Calculated properties

1. orthorhombic Ti2O3 (titanium(III) oxide) (#71): r2SCAN+U max. atomic moment 0.64 μB, spontaneous magnetization 0.00 T
2. wurtzite AgBr (P63mc): DD-r2SCANH with spin-orbit coupling calculated band gap 3.34 eV [experiment: AgBr (Fm-3m): band gap 2.5 eV (powder, UV-vis diffuse reflectance)]
3. V2P2O7 (P21/c): r2SCAN+U formation enthalpy -2.47 eV per atom
4. Cu3GaS4 (I-42m): r2SCAN meta-GGA formation enthalpy -0.51 eV per atom